With SCAN, we obtain for Ca2GeP2 (#36) (remark: doubtful: it includes the strain energy of another functional's geometry) a ΔHf of -0.91 eV per atom.
With r2SCAN+D3(BJ)-ATM, we obtain for MgCd3Se2S2 (#35) a ΔHf of -0.99 eV per atom.
Calculations on PdAgC2 (#194) with hybrid DFT (HSE06) yield a ΔHf of 1.89 eV per atom.
With DFT (PBEsol), we obtain for Zr4C3O (Cmmm) a ΔHf of -1.46 eV per atom.
Calculations on YSeO3F (#11) with hybrid DFT (HSE06) yield a ΔHf of -2.50 eV per atom.
With MACE-MPA-0 (machine-learned potential), we obtain for Cs2SrMnI6 (#225) a ΔHf of -1.43 eV per atom.
With RPA@r2SCAN, we obtain for Ca2FeO3 (#164) a ΔHf of -2.58 eV per atom.
With DFT-LDA, we obtain for ScAgTe2 (#160) a ΔHf of -0.77 eV per atom.
With r2SCAN+D3(BJ)-ATM, we obtain for Hg4CdSeTe4 (#160) a ΔHf of -0.25 eV per atom.
With PBEsol+D3(BJ), we obtain for Na4H2O2BrCl (#6) a ΔHf of -1.62 eV per atom.
With hybrid DFT (HSE06), we obtain for Ca4Au (#221) a ΔHf of -0.28 eV per atom.
Calculations on MgPb2Sn2Se5 (#44) with DFT (PBEsol) yield a ΔHf of -0.61 eV per atom.
Calculations on NbV2C2 (R-3m) with RPA@r2SCAN yield a ΔHf of -0.55 eV per atom.
Calculations on AgPdIn2Bi2 (#22) with hybrid DFT (HSE06) yield a ΔHf of -0.16 eV per atom.
Calculations on KBeP (#194) with PET-OMAD-S (machine-learned potential) yield a ΔHf of -0.43 eV per atom.
With DFT (r2SCAN), we obtain for W2V2Si3Ge (#6) a ΔHf of -0.08 eV per atom.
With DFT (PBEsol), we obtain for Ti3TaC2 (R-3m) a ΔHf of -0.68 eV per atom.
Calculations on SnPb3Te4 (#221) with SG4 yield a ΔHf of -0.33 eV per atom.
With DFT (PBEsol), we obtain for LaNi2AsN (#63) a ΔHf of -0.83 eV per atom.
Calculations on Cu2In2SO3 (#8) with hybrid DFT (HSE06) (remark: doubtful: it includes the strain energy of another functional's geometry) yield a ΔHf of -0.96 eV per atom.
With PET-OMAD-S (machine-learned potential), we obtain for Mo3B4 (#71) a ΔHf of -0.48 eV per atom.
Calculations on TiRhAg (#15) with DFT (PBEsol) yield a ΔHf of -0.35 eV per atom.
Calculations on ordered PtSe0.5S0.5 (#69) with RPA@r2SCAN yield a ΔHf of -0.40 eV per atom.
Calculations on Ca2V2O7 (#12) with DFT (PBEsol) yield a ΔHf of -2.86 eV per atom. Experimentally, Ca2V2O7 (P-1) has a formation enthalpy of -3083 kJ/mol, or -2.905 eV/atom (298 K, Kubaschewski's thermochemical tables).